RuWO5 in Amm2 by PET-OMAD-S (machine-learned potential) => shear modulus (VRH average) 88.27 GPa, VRH Young's modulus 231.9 GPa
FePtNi2 in Imma by GGA-PBEsol => volume 12.0 Å³ per atom
(110)-oriented chalcopyrite CuGaSe2 surface, 3.9-Å-thick slab by vdW-DF2 => calculated minimum direct band gap 2.093 eV; vs observed: bulk CuGaSe2 (I-42d): band gap = 1.65 eV (optical absorption)
GaAl2N3, (010) thin film, ~14 Å thick ({110} of the parent cubic lattice), outermost Al replaced by Y by GGA-PBEsol => ionization potential (IP) 2.95 eV
ordered W0.5Mo0.5Si2 in Cmmm by MACE-MPA-0 (machine-learned potential) (remark: without LO-TO splitting) => maximum zone-center phonon frequency (no LO-TO splitting) 394 1/cm
LaErO3 in P3m1 by r²SCAN => total magnetic moment per atom 0.60 μB/atom
AlBAs2 in I212121, neutral As vacancy (site 3 of 3), 32-atom cell by GGA-PBEsol => net spin magnetization integrated over the cell 0.998 μ_B, maximum spin magnetic moment on a single atom 0.135 μ_B
HgPbO3 in R-3c, nitrogen dopant on an oxygen site (N_O), 16.7% N substitution by GGA-PBEsol => net spin magnetization integrated over the cell 1.01 μ_B, maximum spin magnetic moment on a single atom 0.613 μ_B